## SnTiO3 in Amm2
MS2 results
calculated electronic band gap: 1.15 eV
experiment: SnTiO3 (R-3): band gap = 1.82 eV (powder, diffuse reflectance)

## Sn2TiS3Te3 in P3m1
mBEEF results
calculated electronic band gap: 0.00 eV

## RbYIn2Br6 in R3, no. 146
HSE results
calculated electronic band gap: 4.12 eV

## B2PAs in Cm, no. 8
GW (G0W0@r²SCAN) results
calculated electronic band gap: 1.74 eV

## Pd2Zn3 in P-3m1, no. 164, +1% biaxial strain in the (0001) plane
GGA-PBEsol results
calculated electronic band gap: 0.00 eV

## PtCu15 in P-6m2, no. 187
r²SCAN+SOC results
calculated electronic band gap: 0.00 eV

## alpha-tetrathiafulvalene (C6H4S4)
DD-r²SCANH results
calculated electronic band gap: 3.08 eV

## C3H6S in P21/c, no. 14, at 1.5 GPa
mTASK results
calculated electronic band gap: 2.73 eV

## V4Mo3Ru2 in P-3m1
HSE results
calculated electronic band gap: 0.00 eV

## La2Au3Al4Ge in P-4m2, -3% uniaxial strain along [100]
GGA-PBEsol results
calculated electronic band gap: 0.00 eV

## Nb3Ru5Cu4 in Pmmm, no. 47
LDA results
calculated electronic band gap: 0.00 eV

## Ti4FeAl5 in P4/mmm, no. 123
PBEsol+SOC results
calculated electronic band gap: 0.00 eV

## face-centered cubic Ru
GW (G0W0@PBE) results
calculated electronic band gap: 0.00 eV
experiment: Ru (P63/mmc): band gap = 0 eV (a metal, no gap)

## CsSrBi in P4/nmm
r²SCAN results
calculated electronic band gap: 1.24 eV

## SnGe3Se2Te2 in Pm, +2.25% shear strain between [010] and [001]
rev-vdW-DF2 results
calculated electronic band gap: 0.00 eV

## Sr4AuZn3 in Pmm2, no. 25, -3% biaxial strain in the (001) plane, other dimensions held
AM05 results
calculated electronic band gap: 0.00 eV

## MgGa6Al in P4/mmm, no. 123, at 2.5 GPa
HSEsol results
calculated electronic band gap: 0.00 eV

## Co in P4132, no. 213, -3.6% biaxial strain in the (001) plane, other dimensions held
HSE results
calculated electronic band gap: 0.00 eV
experiment: unstrained Co (P63/mmc): band gap = 0 eV (a metal, no gap)

## Mn3Co4Ni5 in Pmm2
LDA results
calculated electronic band gap: 0.00 eV

## BaRhSeO6 in P312, no. 149
optPBE-vdW results
calculated electronic band gap: 0.00 eV

## W2ZnC in R-3m, no. 166
HSEsol+SOC results
calculated electronic band gap: 0.00 eV

## C26H16Se2 in P2/c, no. 13
HSE06+D3(BJ) results
calculated electronic band gap: 3.07 eV

## Np in P4/nmm, no. 129, +2.4% biaxial strain in the (001) plane
SOGGA11 results
calculated electronic band gap: 0.00 eV
experiment: unstrained Np (β, P4/nmm): band gap = 0 eV (metallic, no gap)

## Ca4ZnCu5Al2 in Amm2, no. 38
r²SCAN+D3(BJ) results
calculated electronic band gap: 0.00 eV

## MgRuIn in Amm2
HISS results
calculated electronic band gap: 0.00 eV

## InCo2AsP in Fmm2
r²SCAN results
calculated electronic band gap: 0.00 eV

## PdCo2Sn4 in C2/m, no. 12, +1.6% biaxial strain in the (100) plane
HISS results
calculated electronic band gap: 0.00 eV

## Al4B2N2As3P in P1, no. 1, at 5 GPa
GGA-PBEsol results
calculated electronic band gap: 0.00 eV

## BaAlAsPO8 in P3m1, no. 156, +3.6% shear strain between [1-100] and [0001]
HSE results
calculated electronic band gap: 0.00 eV

## TaNb2Mo2W6 in Cm, -3% biaxial strain in the (100) plane, other dimensions held
GGA-PBEsol results
calculated electronic band gap: 0.00 eV

## MoPO5 in C2/c, at 2 GPa
N12 results
calculated electronic band gap: 0.00 eV

## LaZnGeI in R-3m, no. 166, +3.6% biaxial strain in the (0001) plane, other dimensions held
r²SCAN+D3(BJ) results
calculated electronic band gap: 0.64 eV